Calculated properties

Within DFT-HSE06, CoMgK2H6 (No. 164) (remark: doubtful: it includes the strain energy of another functional's geometry) is found to have a ΔEf of -0.2 eV atom⁻¹.
Within r2SCAN+SOC, a germanium-for-aluminum substitution (Ge_Al) in β1-AlCu3 (1/8 substitution) (remark: doubtful) is found to have a substitutional energy of 1.0 eV.
The (100) facet of GaVHf (No. 129) (thickness t = 3.7 Å) was studied in DFT-r2SCAN, where its work function Φ equals 3.9 eV.
AlAg2BSe4 (No. 82) was studied in DFT-PBEsol, where its computed largest Eg near the Fermi energy equals 1.243 eV and its computed E_LUMO − E_HOMO equals 1.243 eV.
Within DFT-r2SCAN, a (100) film of WB (about 10 Å thick) is found to have a computed electronic band gap of 0.0 eV.
Within DFT-PBEsol, the (100) facet of SnSe3 (No. 11) (thickness t = 5.6 Å) is found to have a mean nearest-neighbor separation of 2.459 Å, a vertical distance between the film's topmost and bottommost nuclei of 2.997 Å and a minimum nearest-neighbour distance of 2.204 Å.
Within DFT-HSE06, Ga2Zn6Mg (No. 71) is found to have a computed electronic band gap of 0.0 eV.
Within PBEsol+D3(BJ), As substituting for S (site 5 of 8) in HgZn3S4 (Pm) (1 in 16) (remark: doubtful) is found to have a computed largest Eg near the Fermi energy of 0.787 eV.
The neutral zirconium vacancy (V_Zr) in Ti3ZrN (No. 221) (relative to the pure elements, supercell of 35 atoms) was studied in PET-OMat-S (machine-learned potential), where its E_f equals 2.2 eV.
Within DFT-HSE06, the (11-20) surface of BaNiGe2 (R-3m) (6.1 Å film) is found to have a density of states N(E) averaged over approximately EF ± 0.2 eV of 0.479 states/eV per atom.
Within WC, Hg3AgAu3Mg2 (No. 8) (remark: doubtful: it includes the strain energy of another functional's geometry) is found to have a ΔEf of -0.4 eV atom⁻¹.
Sn2Pd6Si (No. 189) was studied in DFT-r2SCAN, where its computed electronic band gap equals 0.0 eV.
The (001) facet of AlHf8 (No. 139) (thickness t = 8.5 Å) was studied in MS-PBEl, where its density of states N(E) averaged over approximately EF ± 0.2 eV equals 1.188 states/eV per atom.
The neutral zinc vacancy (V_Zn) (site 3 of 6) in Zn6MgO7 (No. 160) (42-atom simulation cell) was studied in r2SCAN+D3(BJ) (remark: doubtful: the moment doesn't fit the electron count, so bands are partly filled on this k-mesh), where its M_tot per cell equals 1.85 μB and its largest atomic spin magnetic moment equals 0.379 μB.
Within SevenNet-l3i5 (machine-learned potential), the neutral sulfur vacancy (V_S) (site 1 of 2) in Hf3S5Te (No. 157) (relative to the pure elements, supercell of 27 atoms) (remark: doubtful: it includes the strain energy of another functional's geometry) is found to have an E_f of 2.9 eV.
Within DFT-HSE06, ZnMg2Te3 (No. 9) is found to have a computed Eg (direct) of 2.850 eV.
Within TASK, a silicon-for-germanium substitution (Si_Ge) in BGO (bismuth germanate) (1/6 substitution) is found to have a computed largest Eg near the Fermi energy of 5.198 eV and a computed E_LUMO − E_HOMO of 5.198 eV. In the lab, undoped Bi4Ge3O12 (eulytite, I-43d) shows a band gap of 4.1 eV (298 K, approximate).
AuAgS (No. 11) was studied in rVV10, where its computed largest Eg near the Fermi energy equals 0.543 eV and its computed E_LUMO − E_HOMO equals 0.543 eV.
barium manganese tungstate (No. 139) was studied in DFT-PBEsol (remark: not the ground state), where its largest atomic spin magnetic moment equals 4.199 μB. In experiments on Ba2MnWO6 (Fm-3m), the ordered moment is 4.5 μB (for Mn, give or take 0.1, at 2 K, by neutron diffraction, on a powder).
The (110) facet of Cr4W3V (No. 123) (thickness t = 8.4 Å) was studied in r2SCAN+rVV10, where its density of states N(E) averaged over approximately EF ± 0.2 eV equals 0.840 states/eV per atom.
Si substituting for P (next to 2 Al and 2 B) in Al3BP3As (Pmm2) (1 in 12) was studied in LMBJ, where its computed largest Eg near the Fermi energy equals 0.450 eV and its computed E_LUMO − E_HOMO equals 0.450 eV.
A neutral titanium-on-hafnium antisite defect (Ti_Hf) in V2TiHf2Se10 (No. 164) (45-atom simulation cell) was studied in rVV10, where its average displacement of first-nearest-neighbor atoms away from the defect site equals -0.074 Å and its maximum atomic displacement in the host lattice equals 0.076 Å.
The neutral oxygen vacancy (V_O) (site 3 of 4) in SnMg4SiO8 (No. 156) (42-atom simulation cell) was studied in evGW@r2SCAN, where its computed largest Eg near the Fermi energy equals 5.194 eV and its computed E_LUMO − E_HOMO equals 5.194 eV.
Within DFT-PBEsol, the (010) facet of CuNiRu (No. 44) (thickness t = 5.4 Å) is found to have a surface energy γ of 2.5 J/m².
Within DFT-PBEsol, the (100) surface of Hf2Si (I4/mcm) (9.8 Å film) is found to have a surface energy γ of 2.8 J/m².
Within DFT-PBEsol, Cu4MgP2 (No. 136) is found to have a lowest zone-center optical phonon frequency (negative if imaginary) of 82.60 cm-1.
A neutral iridium-on-gallium antisite defect (Ir_Ga) (11-fold site) in Ga5IrZr (No. 123) (28-atom simulation cell) was studied in DFT-r2SCAN, where its average displacement of first-nearest-neighbor atoms away from the defect site equals -0.079 Å and its maximum atomic displacement in the host lattice equals 0.306 Å.
TaRu2Fe (Fm-3m) was studied in DFT-PBEsol, where its a-axis lattice constant equals 6.104 Å, its density ρ equals 12.82 g/cm³, its mean nearest-neighbor separation equals 2.643 Å and its minimum nearest-neighbour distance equals 2.643 Å.
Within DFT-r2SCAN, a hafnium-for-vanadium substitution (Hf_V) (site 2 of 4) in V8Nb3Zr (No. 156) (1/24 substitution) is found to have a substitutional energy of 0.9 eV.
Within DFT-PBEsol, a (10-10) film of Mg3Ir2PdIn3 (about 13 Å thick (on the ordered crystal's own axes), with Ga for the outermost In) is found to have a mean nearest-neighbor separation of 2.630 Å, a separation of the outermost nuclei along the surface normal of 11.64 Å and a shortest interatomic distance between a substituted site and the remainder of the film of 2.405 Å.
Within DFT (LDA), the (0001) surface of MnPt2Al4 (R-3m) (13.5 Å film) (remark: doubtful: it includes the strain energy of another functional's geometry) is found to have a surface energy γ of 1.7 J/m².
The neutral oxygen vacancy (V_O) (4-fold site) in Sc2Sr2O5 (No. 12) (36-atom simulation cell) was studied in DFT-HSE06, where its maximum atomic displacement in the host lattice equals 0.200 Å.